First-principles data

Al<sub>3</sub>As<sub>2</sub>Sb [#44], ε<sub>biax</sub> = +4.5% in the (010) plane
functional: DFT-PBEsol
volume: 27 Å³/atom

rubidium silver selenide RbAgSe [#194]
functional: DFT (r2SCAN)
volume: 30 Å³/atom

Cd4HgTe5 [Imm2]
functional: DFT-PBEsol
transverse speed of sound in a polycrystal: 1.505 km/s
elastic Debye temperature: 155.1 K

ScTi<sub>2</sub>Al<sub>4</sub> intermetallic [#139]
functional: DFT-PBEsol
bulk modulus: 104 GPa

hafnium ruthenium boride HfRu<sub>2</sub>B<sub>2</sub> [#139], P = 4 GPa
functional: DFT (r2SCAN)
lowest optical phonon at the zone centre (negative if imaginary): 124.6 cm⁻¹

Ta<sub>5</sub>V intermetallic [#65], ε<sub>biax</sub> = +1.5% in the (010) plane
functional: WC
density of states within about 0.2 eV of the Fermi level: 1.502 states/eV per atom

ordered Ga<sub>0.75</sub>Al<sub>0.25</sub>P<sub>0.5</sub>As<sub>0.5</sub> [#160], ε<sub>biax</sub> = +2% in the (11-20) plane
functional: r²SCAN+D3(BJ)-ATM
volume: 22 Å³/atom

ordered GaP<sub>0.8</sub>As<sub>0.2</sub> [#44]
functional: DFT (r2SCAN)
longitudinal speed of sound in a polycrystal: 6.045 km/s
transverse speed of sound in a polycrystal: 3.590 km/s
elastic Debye temperature: 430.9 K

FeAl<sub>2</sub> intermetallic [#70]
functional: DFT (r2SCAN)
energy of formation: -0.2 eV/atom
measured: FeAl2 (P-1): formation enthalpy = -18.9 kcal/mol (298 K)

C<sub>2</sub>Nb<sub>3</sub>Si<sub>2</sub>V [#156]
functional: optB88-vdW
remark: doubtful: it includes the strain energy of another functional's geometry
energy of formation: -0.5 eV/atom

Ta<sub>2</sub>Al<sub>3</sub>Co<sub>3</sub> intermetallic [#21]
functional: DFT (r2SCAN)
remark: doubtful
mean distance from Co to its 12 nearest neighbours: 2.712 Å

half-Heusler CoMnTe, +1.5% [111] uniaxial strain
functional: rMS-RPBEl
density of states within about 0.2 eV of the Fermi level: 0.429 states/eV per atom
mean Fermi velocity: 4.566 10⁵ m/s
spin polarisation near the Fermi level: 99.05 %
largest spin moment on one atom: 3.743 μB
energy relative to the unstrained cell: 1.310 meV/atom
uniaxial stress, positive in tension: 1.890 GPa

zinc-blende CdS [#216], -2% [001] uniaxial strain
functional: DFT (LDA)
energy relative to the unstrained cell: 0.851 meV/atom
uniaxial stress, positive in tension: -0.542 GPa

O<sub>4</sub>SiTi [#65]
functional: PET-OMAD-S (machine-learned potential)
shear modulus (Hill average): 145.8 GPa
Young's modulus (Hill average): 365.3 GPa
Poisson's ratio (Hill average): 0.253
longitudinal speed of sound in a polycrystal: 10.17 km/s
transverse speed of sound in a polycrystal: 5.848 km/s
elastic Debye temperature: 926.5 K

C<sub>6</sub>PbSi<sub>5</sub> [#157]
functional: DFT (LDA)
mean electron mass: 0.34 m_e

lithium aluminum iridium oxide Li<sub>2</sub>AlIrO<sub>4</sub> [#10]
functional: DFT (r2SCAN)
calculated band gap: 1.9 eV

scandium molybdenum carbide Sc<sub>2</sub>MoC<sub>2</sub> [#15]
functional: DFT-PBEsol
elastic Debye temperature: 624.5 K

VRuIrGa intermetallic [#216], P = 3 GPa
functional: PBEsol+DMFT
calculated band gap: 0.0 eV

Cd<sub>3</sub>S<sub>4</sub>Se<sub>2</sub>Sn<sub>3</sub> [#156]
functional: DFT (r2SCAN)
volume: 23 Å³/atom

ScAlPAs [R3m], -1% biaxial strain in the (11-20) plane
functional: DFT (r2SCAN)
static permittivity: 11

HfVGa intermetallic [#129]
functional: DFT (LDA)
density of states within about 0.4 eV of the Fermi level: 0.892 states/eV per atom

monoclinic Cu2GeS3 [Cc], +0.5% biaxial strain in the (010) plane
functional: DFT-PBEsol
volume: 18 Å³/atom

RuAl intermetallic [#123]
functional: OFR2
energy of formation: -0.6 eV/atom
measured: RuAl (Pm-3m): formation enthalpy = -109 kJ/mol (calorimetry)

Hf<sub>5</sub>Cd intermetallic [#123], -1% [100] uniaxial strain
functional: DFT (r2SCAN)
lowest optical phonon at the zone centre (negative if imaginary): 53.27 cm⁻¹

Mg<sub>2</sub>SeTe<sub>5</sub>Zn<sub>4</sub> [#156], same cell size and shape as Cd<sub>2</sub>Zn<sub>4</sub>SeTe<sub>5</sub>
functional: DFT (r2SCAN)
mean distance to the nearest neighbour: 2.646 Å
mean distance from the Mg site to its 4 nearest neighbours: 2.763 Å

cesium magnesium cadmium phosphide CsMg<sub>2</sub>Cd<sub>2</sub>P<sub>3</sub> [#166]
functional: hybrid DFT (HSE06)
energy of formation: -0.5 eV/atom

GeSSc [#129]
functional: rev-vdW-DF2
energy of formation: -1.3 eV/atom

cesium rubidium magnesium hydride Cs<sub>2</sub>RbMg<sub>3</sub>H<sub>9</sub> [#166], -1% [11-20] uniaxial strain
functional: DFT (r2SCAN)
volume: 16 Å³/atom

cesium thallium vanadium selenide Cs<sub>2</sub>TlVSe<sub>4</sub> [#121], -0.75% [110] uniaxial strain
functional: DFT (r2SCAN)
energy relative to the unstrained cell: 0.018 meV/atom
uniaxial stress, positive in tension: -0.022 GPa

ordered Hg<sub>0.5</sub>Zn<sub>0.5</sub>Te [#122], P = 4.5 GPa
functional: hybrid DFT (HSE06)
volume: 29 Å³/atom

yttrium gold telluride YAuTe<sub>2</sub> [#166]
functional: hybrid DFT (HSE06)
calculated band gap: 1.6 eV

ordered Ta<sub>0.5</sub>Nb<sub>0.5</sub>Ru<sub>2</sub>Ni [#139]
functional: hybrid DFT (HSE06)
volume: 14 Å³/atom